{"compound": "C11b Cr2Al", "space_group": "I4/mmm, No. 139", "system": "at 6 GPa", "method": "HLE17", "DOS within ~0.2 eV of E_F [states/eV per atom]": 0.786, "average v_F [10⁵ m/s]": 2.943}
{"compound": "hexagonal Y3AuZn2Al3", "space_group": "P-62m, No. 189", "method": "SevenNet-l3i5 (machine-learned potential)", "C44 [GPa]": 29.15, "ν_H": 0.364, "longitudinal sound speed in the polycrystalline material [km s⁻¹]": 4.075, "transverse elastic wave velocity in the polycrystal [km s⁻¹]": 1.881, "Θ_D (elastic) [K]": 230.2}
{"compound": "hanawaltite (Hg7O3Cl2)", "system": "+2% biaxial strain in the (001) plane", "method": "DFT (LDA)", "remark": "doubtful: it relaxed to a cell whose proportions differ from the given one's by over 8%", "calculated E_gap [eV]": 0.73}
{"compound": "hexagonal Hf2Zr2Al3", "space_group": "P6/mmm, No. 191", "method": "DFT-HSE06", "volume per atom [Å³ per atom]": 19.3}
{"compound": "tetragonal Pd6Si", "space_group": "P4/mmm, No. 123", "system": "at 4 GPa", "method": "OFR2", "volume per atom [Å³ per atom]": 14.5}
{"compound": "fcc silver", "method": "PET-MAD-S 1.6 (machine-learned potential)", "volume per atom [Å³ per atom]": 17.5, "measured": "volume 17.05 Å³/atom (293 K, diffraction)"}
{"compound": "Cd5Se4Te", "space_group": "I4/mmm", "method": "MACE-MPA-0 (machine-learned potential)", "remark": "without LO-TO splitting", "highest-frequency Γ mode without LO–TO splitting [cm-1]": 144}
{"compound": "BeZn4S3Se2", "space_group": "R3m", "method": "DFT-r2SCAN", "volume per atom [Å³ per atom]": 19.8}
{"compound": "orthorhombic CdPb3S3Se", "space_group": "Pmmm, No. 47", "method": "DFT-r2SCAN", "volume per atom [Å³ per atom]": 25.9}
{"compound": "D019 Ti3Sn", "space_group": "P63/mmc", "system": "+1% biaxial strain in the (0001) plane", "method": "DFT-r2SCAN", "volume per atom [Å³ per atom]": 18.1}
{"compound": "cubic MgTe (magnesium telluride)", "space_group": "F-43m, No. 216", "system": "-4.5% uniaxial strain along [111]", "method": "mBJ", "calculated minimum direct energy gap [eV]": 3.278, "measured": "unstrained MgTe (F-43m): band gap 3.6 eV"}
{"compound": "orthorhombic Cu2HgSnS2Te2", "space_group": "Fmm2, No. 42", "method": "DFT-r2SCAN", "lattice parameter a [angstrom]": 8.383, "unit cell dimension b [angstrom]": 8.403, "c-axis length [angstrom]": 11.65, "mass density [g cm⁻³]": 6.194, "mean nearest-neighbour (NN) spacing [angstrom]": 2.458}